According to DFT (r2SCAN), the (100) surface of Zr3Si2 in P4/mbm has an E_vac − E_F of 3.63 eV. At the DFT (r2SCAN) level, V3Mn3Si2(10-11) surface in R32 shows an E_vac − E_F of 3.95 eV. According to DFT (PBEsol), C54 titanium disilicide(010) surface in Fddd has an E_vac − E_F of 4.65 eV. In the lab, TiSi2 (Fddd) shows a work function of 3.95 eV. At the DFT (r2SCAN) level, iridium(111) surface shows an E_vac − E_F of 5.53 eV. Experiment gives the (111) surface of Ir (Fm-3m) a work function of 5.76 eV (fcc, (111) face, listed as experimental). At the DFT (r2SCAN) level, Hf5CuSb3(11-20) surface in P63/mcm shows an E_vac − E_F of 4.13 eV. At the DFT (r2SCAN) level, HfZr4N(110) surface in C2/c shows an E_vac − E_F of 3.39 eV. According to r2SCAN+rVV10, SrZnBi2(105) surface in I4/mmm has an E_vac − E_F of 3.71 eV. According to DFT (r2SCAN), CeMg2Si2-type BaPd2As2(112) surface has an E_vac − E_F of 3.38 eV. At the DFT (r2SCAN) level, the (001) surface of LiHfPd in P4/nmm shows an E_vac − E_F of 2.46 eV. According to DFT (r2SCAN), TiNb5(100) surface in Cmmm has an E_vac − E_F of 4.57 eV. According to DFT (r2SCAN), HoMg2Co9(11-20) surface in R-3m has an E_vac − E_F of 4.01 eV. According to DFT (r2SCAN), AuPb(21-31) surface in P63/mmc has an E_vac − E_F of 4.00 eV. According to DFT (r2SCAN), SrAg6Sn2(102) surface in P4/mmm has an E_vac − E_F of 4.01 eV. At the DFT (r2SCAN) level, the (100) surface of Y6CN2 in C2/m shows an E_vac − E_F of 2.47 eV. According to DFT (r2SCAN), ZrRhCu(001) surface in Cmcm has an E_vac − E_F of 4.23 eV. At the DFT (r2SCAN) level, TaTc(210) surface in Pm-3m shows an E_vac − E_F of 4.06 eV. According to DFT (PBEsol), Ti2NbSb(110) surface in P4/mmm has an E_vac − E_F of 4.30 eV. According to DFT (r2SCAN), Li2SrMg2(01-15) surface in R-3m has an E_vac − E_F of 3.04 eV. At the r2SCAN+rVV10 level, Nd5CuBi3(10-10) surface in P63/mcm shows an E_vac − E_F of 3.71 eV. According to r2SCAN+rVV10, Ge2AsTe6(010) surface in C2/c has an E_vac − E_F of 5.00 eV. According to DFT (r2SCAN), Hf5Al3N(11-22) surface in P63/mcm has an E_vac − E_F of 3.76 eV. At the DFT (r2SCAN) level, Sc2InO(10-10) surface in P63/mmc shows an E_vac − E_F of 3.42 eV. At the DFT (r2SCAN) level, Sc2IrIn(100) surface in Fm-3m shows an E_vac − E_F of 3.54 eV. At the DFT (r2SCAN) level, Ti6TaRh5(110) surface in P4/mmm shows an E_vac − E_F of 4.24 eV. According to r2SCAN+rVV10, Laves phase RbBi2(311) surface has an E_vac − E_F of 3.18 eV. At the DFT (r2SCAN) level, the (001) surface of Li3MgAu2 in C2/m shows an E_vac − E_F of 2.73 eV. At the DFT (r2SCAN) level, Fe8Ir(101) surface in I4/mmm shows an E_vac − E_F of 4.10 eV. According to DFT (r2SCAN), the (010) surface of YAuIn2 in Cmcm has an E_vac − E_F of 4.31 eV. At the r2SCAN+rVV10 level, the (001) surface of TaNbSe in P4/nmm shows an E_vac − E_F of 3.97 eV. According to DFT (r2SCAN), antiperovskite Sc3SnC(310) surface has an E_vac − E_F of 3.11 eV. According to DFT (r2SCAN), Hf4MoN4(001) surface in I4/m has an E_vac − E_F of 2.94 eV. At the DFT (r2SCAN) level, Hf3GaN(010) surface in Cmcm shows an E_vac − E_F of 4.93 eV.